DFT results

formula  symmetry  case  measured  functional  remark  result
Ba2Ca2P2O  I4/mmm  -  -  PBEsol  -  isotropic shear modulus μ (Hill approximation) 34.57 GPa; Young's modulus E in the Hill approximation 85.29 GPa; C11 116.3 GPa; C12 32.25 GPa; C13 23.50 GPa; C33 93.31 GPa
LuScTa2O8  No. 3  molybdenum replacing tantalum (site 2 of 2), 1/4 substitution  -  PBEsol  -  net magnetic moment of the simulation cell (spin only) 1 μ_B; largest single-site spin moment (m_max) 0.776 μ_B
Ag4Al  No. 87  -  -  r2SCAN+D4  -  mean atomic volume 16.6 Å³ per atom
Pu2Rh2In  No. 127  (100) slab, thickness t = 11.1 Å  -  LDA  -  work function 3.46 eV
ordered Ga0.4Al0.6P0.6Sb0.4  No. 44  -  -  HSE06  -  lattice parameter a 4.057 Å; lattice parameter b 20.27 Å; c-axis length 5.743 Å; mass per unit volume 3.915 g/cm3; avg. NN distance r_NN 2.431 Å; shortest interatomic distance d_min 2.381 Å
Ga2SiSe  No. 122  -  -  PET-OMAD-S (machine-learned potential)  -  C44 40.76 GPa; highest Gamma-point phonon wavenumber of the calculated cell 402.5 cm-1; Poisson's ratio ν_H in the Hill approximation 0.271; v_L (polycrystal) 4.773 km s⁻¹; aggregate shear-wave velocity V_S 2.677 km s⁻¹; Θ_D (elastic) 312.5 K
Zr5AlC2  No. 187  neutral aluminum vacancy, 32-atom cell, chemical potentials of the pure elements  -  LDA  doubtful: it includes the strain energy of another functional's geometry  energy of formation 2.68 eV
NiTeO  No. 129  -  -  AM05  -  density of states N(E) averaged over approximately E_F ± 0.4 eV 0.723 states/eV per atom
Ca6AuAg  No. 139  -  -  PET-OMAD-S (machine-learned potential)  -  formation energy per atom -0.27 eV per atom
VIr2Al8  No. 71  (001) slab, thickness t = 11.1 Å  -  HISS+SOC  -  calculated electronic band gap 0.00 eV
LiCaTlSn  No. 216  -  -  optB88-vdW  doubtful: the gap is so narrow that the bands may be crossed or inverted  calculated electronic band gap 0.04 eV
Li2TaO3  C2/m  (010) surface, 4.4 Å film  -  LAK  -  electron affinity χ 2.77 eV
Cd2ZnSSe2  No. 156  neutral sulfur vacancy (next to 1 Cd and 3 Zn), 36-atom cell, chemical potentials of the pure elements  -  LDA  doubtful: it includes the strain energy of another functional's geometry  energy of formation 3.15 eV
Zr3Nb2MoN6  No. 156  tantalum replacing niobium (site 2 of 2), 1/8 substitution  -  PBEsol  -  density of states N(E) averaged over approximately E_F ± 0.4 eV 0.397 states/eV per atom
ordered W0.4Mo0.6  No. 139  -  -  r2SCAN  -  density of states N(E) averaged over approximately E_F ± 0.2 eV 0.494 states/eV per atom
ceria (CeO2)  No. 225  (311) slab, thickness t = 9.8 Å  CeO2 (Fm-3m): electron affinity 4 eV (from conduction band minimum versus vacuum)  r2SCAN  -  electron affinity χ 3.34 eV
Co4PtNi8  No. 12  -  -  HSE12s  -  density of states N(E) averaged over approximately E_F ± 0.4 eV 0.308 states/eV per atom; near-E_F spin polarization -32.66 %
Pt4NiAu  No. 123  (101) slab, thickness t = 10.7 Å  -  HSE06  doubtful: it includes the strain energy of another functional's geometry  specific surface energy 1.53 J m⁻²
weissbergite (TlSbS2)  P-1  (001) surface, 11.2 Å film  bulk TlSbS2 (P-1): band gap 1.67 eV (direct)  HSE06  -  calculated electronic band gap 2.26 eV
K2Sn2S5  No. 15  neutral sulfur vacancy (site 3 of 3), 36-site supercell  undoped K2Sn2S5 (monoclinic, C2/c): band gap 2.36 eV  RS-DDH  -  calculated largest E_g near the Fermi energy 2.510 eV; calculated E_gap (HOMO-LUMO) 2.510 eV
Ga4Al2PSb3As2  No. 1  -  -  PBEsol  -  formation energy per atom -0.20 eV per atom
ordered Ba0.75Sr0.25Mg2  No. 156  calcium replacing barium (next to 3 Ba, 12 Mg and 1 Sr), 1/9 substitution  -  PBEsol  -  density of states N(E) averaged over approximately E_F ± 0.4 eV 0.802 states/eV per atom
Ag7Al3  No. 2  -  -  HSE06  -  density of states N(E) averaged over approximately E_F ± 0.4 eV 0.226 states/eV per atom
Ca2SnO4  No. 55  cadmium replacing tin, 1/4 substitution  undoped Ca2SnO4 (Pbam): band gap 5.05 eV  r2SCANh  -  calculated largest E_g near the Fermi energy 2.598 eV; net magnetic moment of the simulation cell (spin only) 2 μ_B; largest single-site spin moment (m_max) 0.309 μ_B
MnSb2O6  P-31m  -  MnSb2O6 (trigonal chiral P321): ordered moment 4.6 μB (for Mn, 2.6 K, neutron powder diffraction)  r2SCAN  -  largest single-site spin moment (m_max) 4.490 μ_B
Sr2GaSbP  No. 11  -  -  r2SCAN  -  shortest interatomic distance d_min 2.278 Å
Fe3Pt  No. 139  -  -  MEAM (force field)  -  lowest q = 0 optical phonon frequency ν_opt (minus sign if imaginary) 94.97 cm-1
BeAg2SnS4  No. 82  -  -  BEEF-vdW  -  average electron effective mass 0.19 m_e
rocksalt CdO  -  bromine replacing oxygen, 1/16 substitution  -  r2SCAN  -  substitutional energy 3.03 eV
Ta2Nb2CN3  No. 164  -  -  WC  doubtful: it includes the strain energy of another functional's geometry  formation energy per atom -1.15 eV per atom
LaPd4In2  No. 139  -  -  LDA  doubtful: it includes the strain energy of another functional's geometry  formation energy per atom -0.68 eV per atom
TiCrC  No. 160  (11-20) slab, thickness t = 7.4 Å  -  LDA  -  density of states N(E) averaged over approximately E_F ± 0.2 eV 0.796 states/eV per atom